Calculations on Sc₂SbAsSe₆ [Pm, No. 6] with DFT-LDA yield a heat of formation of -0.94 eV/atom.
With HSE12, we obtain for V₆IrAl intermetallic [Pm-3, No. 200] a computed energy gap of 0.00 eV.
Calculations on ω-Nb [P6/mmm] with r2SCAN meta-GGA (remark: without LO-TO splitting) yield an ω_max(Γ) of 198 cm^-1.
With MACE-MPA-0 (machine-learned potential), we obtain for Cd₆S₅Se [P-3m1, No. 164] a softest optical mode frequency at q = 0 (negative if unstable) of 35.52 cm^-1.
With PET-OMAD-S (machine-learned potential), we obtain for Pt₃ScLu₂Li₃Ge₃ [Imm2, No. 44] a heat of formation of -0.86 eV/atom.
Calculations on CaZrPt₂ intermetallic [P4/mmm, No. 123] with HSEsol (remark: doubtful) yield an electronic DOS in a window of about ±0.2 eV centered on the Fermi energy of 0.447 states/eV per atom and an average Fermi velocity of 6.151 10⁵ m/s.
Calculations on Li₂H₄O₂BrI [Pmm2, No. 25] with r2SCAN meta-GGA yield a heat of formation of -1.32 eV/atom.
Calculations on strontium hexafluorosilicate [R-3, No. 148] with HSE06 hybrid DFT yield a computed energy gap of 9.32 eV.
With WC, we obtain for La₂ZnGa intermetallic [P4/mmm, No. 123] an atomic volume of 25.5 A^3/atom.
Calculations on AgInSn [Ima2] with PET-OMat-S (machine-learned potential) yield an aggregate shear-wave velocity V_S of 1.507 km/s and a Debye temperature from elastic constants of 175.2 K.
With GGA-PBEsol, we obtain for Ni3Al [I4/mmm] a 300 K lattice-scattering resistivity in the basal plane of 16.81 micro-ohm cm, a phonon-induced electrical resistivity in the c direction at 300 K of 9.787 micro-ohm cm, a λ_e-ph of 0.177 and a 300 K electron mean free path of 7.369 nm. Experimentally, Ni3Al (Pm-3m) has a resistivity of 32.59 μΩ cm (295 K, property table). Experimentally, Ni3Al (Pm-3m) has a resistivity of 32.7 μΩ cm (polycrystal, 300 K, annealed, residual resistivity 1.64 uohm cm, eddy current and DC).
Calculations on KNaLi2Be4Sb3P [Cm] with PET-OMAD-S (machine-learned potential) yield a Debye temperature from elastic constants of 320.9 K.